{"formula": "Sr2LaAlO5", "sg": "#46", "xc": "r2SCAN+rVV10", "volumetric mass density [g/cm3]": 5.46, "energy above the convex hull of competing phases [meV/atom]": 25, "cohesive energy (E_coh) [eV/atom]": 6.29}
{"formula": "Co2ScO2(BO3)", "sg": "#55", "case": "(111) facet", "xc": "r2SCAN meta-GGA", "surface energy per unit area [J/m²]": 1.21}
{"formula": "LiNb2O4H", "sg": "#166", "xc": "r2SCAN meta-GGA", "net magnetic moment μ [μB per atom]": 0.00}
{"formula": "(103)-oriented Ta3VP4 surface", "sg": "#25", "xc": "DFT (PBEsol)", "surface energy per unit area [J/m²]": 2.49}
{"formula": "Cs2F", "sg": "P-4m2", "xc": "r2SCAN+rVV10", "net magnetic moment μ [μB per atom]": 0.00}
{"formula": "(111)-oriented KLi2SbTe4 surface", "sg": "#121", "xc": "r2SCAN+rVV10", "surface energy per unit area [J/m²]": 0.34}
{"formula": "IrTa7Nb7ReO40", "sg": "#1", "xc": "r2SCANh", "volumetric mass density [g/cm3]": 4.96, "energy above the convex hull of competing phases [meV/atom]": 102}
{"formula": "(10-12)-oriented InAl3Te6 surface", "sg": "#145", "xc": "r2SCAN+rVV10", "surface energy per unit area [J/m²]": 0.53}
{"formula": "LiPd2Al4", "sg": "#166", "xc": "r2SCAN meta-GGA", "net magnetic moment μ [μB per atom]": 0.00}
{"formula": "SrCa2B12O21", "sg": "Pmn21", "xc": "r2SCAN meta-GGA", "compression modulus [GPa]": 148}
{"formula": "Cu5Zr12N18", "sg": "#189", "xc": "DFT (PBEsol)", "compression modulus [GPa]": 179}
{"formula": "pyroxene-type BiGaO3", "xc": "r2SCAN+rVV10", "volumetric mass density [g/cm3]": 7.90, "energy above the convex hull of competing phases [meV/atom]": 16, "cohesive energy (E_coh) [eV/atom]": 4.53}
{"formula": "NiV2O6", "sg": "C2/m", "xc": "r2SCAN+U", "volume per atom [A^3/atom]": 12.9, "lab value": "NiV2O6 (P-1): volume 10.88 Å³/atom (diffraction)"}
{"formula": "silver hexafluorotantalate", "sg": "#132", "xc": "r2SCAN meta-GGA", "net magnetic moment μ [μB per atom]": 0.00}
{"formula": "Ta7N9", "sg": "C2/m", "case": "(203) surface", "xc": "r2SCAN meta-GGA", "E_vac − EF [eV]": 3.23}
{"formula": "Tm2BeO4", "sg": "#62", "xc": "r2SCAN meta-GGA", "volumetric mass density [g/cm3]": 7.88, "energy above the convex hull of competing phases [meV/atom]": 31}
{"formula": "CaBiN", "sg": "#129", "xc": "a learned potential, on a structure that the potential relaxed and DFT didn't", "volume after relaxation with a machine-learning interatomic potential instead of DFT [A^3/atom]": 20.58, "ΔEf with both energy and relaxation from an ML potential instead of DFT [eV/atom]": -0.551, "ML-potential decomposition energy (negative if stable, structure relaxed by the potential and not by DFT) [meV/atom]": 89}
{"formula": "Pb2Sb3O9Cl", "sg": "#148", "xc": "HSE06+D3", "calculated band-gap energy [eV]": 3.66}
{"formula": "ZrNb2O7", "sg": "#15", "xc": "r2SCAN meta-GGA", "rigidity modulus [GPa]": 68, "Young's modulus [GPa]": 175}
{"formula": "(001)-oriented Mg2FeIr2 surface", "sg": "#139", "case": "sites: 1", "xc": "RPA, on RPBE's structures", "hydrogen adsorption energy in the random phase approximation [eV]": -0.29}
{"formula": "Gd2Lu2ScH5O5", "sg": "I-4m2", "xc": "HSE06 hybrid DFT", "calculated lowest direct bandgap [eV]": 4.45, "bandgap calculated with spin–orbit coupling (SOC) [eV]": 4.23, "volumetric mass density [g/cm3]": 7.54, "energy above the convex hull of competing phases [meV/atom]": 42}
{"formula": "Nb4Re", "sg": "I4/m", "xc": "r2SCAN meta-GGA", "volumetric mass density [g/cm3]": 10.75, "energy above the convex hull of competing phases [meV/atom]": 17, "cohesive energy (E_coh) [eV/atom]": 6.83, "electronic DOS g(EF) [per eV per atom]": 0.81}
{"formula": "Sc4SnSe3", "sg": "#139", "xc": "r2SCAN+rVV10", "remark": "98% if the elements aren't told apart", "percentage of total facet area from the dominant form in the equilibrium morphology [%]": 67}
{"formula": "barium monoaluminate", "sg": "#193", "xc": "r2SCAN meta-GGA", "rigidity modulus [GPa]": 44, "Young's modulus [GPa]": 114}
{"formula": "TiV2Tc2Co", "sg": "#51", "xc": "r2SCAN meta-GGA", "compression modulus [GPa]": 226}
{"formula": "Mn2FeN3", "sg": "C2/c", "xc": "r2SCAN meta-GGA", "largest local moment [Bohr magnetons]": 3.30, "saturation magnetization [T]": 0.00, "FM stabilisation energy against the most favourable competing order [meV per magnetic atom]": -266.6}
{"formula": "Y2RuIr", "sg": "#51", "xc": "r2SCAN meta-GGA", "volume per atom [A^3/atom]": 22.4}
{"formula": "BeZnSi2P4", "sg": "#82", "xc": "r2SCAN+rVV10", "net magnetic moment μ [μB per atom]": 0.00}
{"formula": "Ag8PbMg16CdGa6S32", "sg": "#1", "xc": "r2SCANh", "bandgap calculated with spin–orbit coupling (SOC) [eV]": 1.76, "volumetric mass density [g/cm3]": 3.48, "energy above the convex hull of competing phases [meV/atom]": 33}
{"formula": "ZrTiNi2", "sg": "#38", "xc": "r2SCAN meta-GGA", "E_form [eV/atom]": -0.39}
{"formula": "LaTc4Ge2", "sg": "#65", "xc": "r2SCAN meta-GGA", "volume per atom [A^3/atom]": 17.9}
{"formula": "Sr4LaSbTe2Se2", "sg": "#160", "xc": "r2SCAN+rVV10", "rigidity modulus [GPa]": 27, "Young's modulus [GPa]": 67}